DFT results

formula & space group & system & method & remark & result & experiment \\
\hline
palladium platinum nickel silicide (PdPtNiSi3) & R3m & - & DFT-PBEsol & - & C33 234.6 GPa; C44 63.59 GPa; ν_VRH 0.394; polycrystalline longitudinal elastic wave velocity vl 4.909 km/s; transverse acoustic velocity vT in polycrystalline form 2.055 km/s; elastic Debye temperature θD 283.1 K & - \\
intermetallic MgInCu & P4/nmm & - & r2SCAN+SOC & - & E_f -0.04 eV/atom & - \\
LiBa4CuC2O10 & I-42m & +0.75% uniaxial strain along [100] & DFT-HSE06 & - & calculated lowest direct band-gap energy E_dir 3.452 eV; elastic strain energy 0.302 meV atom⁻¹; σ (uniaxial, tension positive) 0.906 GPa & - \\
TiBa2OS3 & Immm & - & MACE-MPA-0 (machine-learned potential) & - & bulk modulus K 60 GPa & - \\
NbVRe2 & Fm-3m & - & DFT-PBEsol & - & DOS near EF (about ±0.2 eV) 0.402 states/eV per atom; avg. Fermi velocity vF 3.896 10⁵ m/s; shear modulus (VRH average) 142.1 GPa; E_Hill 366.7 GPa; C11 521.8 GPa; C12 175.7 GPa & - \\
tin mercury selenide (SnHg4Se5) & I-4 & - & DFT-PBEsol & doubtful & average ε∞ 14.42; direction-averaged n(0) 3.797 & - \\
intermetallic Sr2CaLaIr & P4/mmm & - & DFT-HSE06 & - & average volume per atom 40.6 Å³ per atom & - \\
rubidium lutetium sulfide (RbLuS2) & P6_3/mmc & in the RbScS2 lattice & DD-RSH-CAM+SOC & - & calculated VBM–CBM gap 3.70 eV & RbLuS2 (R-3m): band gap 4.0 eV (doped, band edge in photoluminescence excitation) \\
Al3InN2P2 & Cm & - & optB88-vdW & - & DOS near EF (about ±0.2 eV) 0.049 states/eV per atom & - \\
strontium bismuth oxide (Sr5Bi2O2) & P4/mmm & - & mBEEF & - & hole conductivity effective mass (directional harmonic mean) 0.226 m₀ & - \\
GaAl2B2N5 & Imm2 & at 2 GPa & TASK & - & calculated lowest direct band-gap energy E_dir 4.012 eV & - \\
CrB-type NbB & Cmcm & ε_biax = +4.5% in the (010) plane, all other strains zero & DFT-PBEsol & without LO-TO splitting & highest optical phonon frequency at Γ 510 cm⁻¹ & - \\
lead telluride (PbTe) & Pnma & in the TiTe lattice & DFT-PBEsol & - & DOS near EF (about ±0.4 eV) 0.394 states/eV per atom; highest Γ-point phonon frequency of the simulation cell 233.7 cm⁻¹ & - \\
titanium lead silicide (Ti10PbSi) & C2/m & - & HSE12s & - & calculated VBM–CBM gap 0.00 eV & - \\
YGaO2S & P4mm & - & DFT-PBEsol & - & average volume per atom 15.2 Å³ per atom & - \\
ordered Ga0.4Al0.6As & Cm & uniaxial strain ε = -2.4% along [100] & r2SCAN+D4 & - & elastic strain energy 5.673 meV atom⁻¹; σ (uniaxial, tension positive) -3.353 GPa & - \\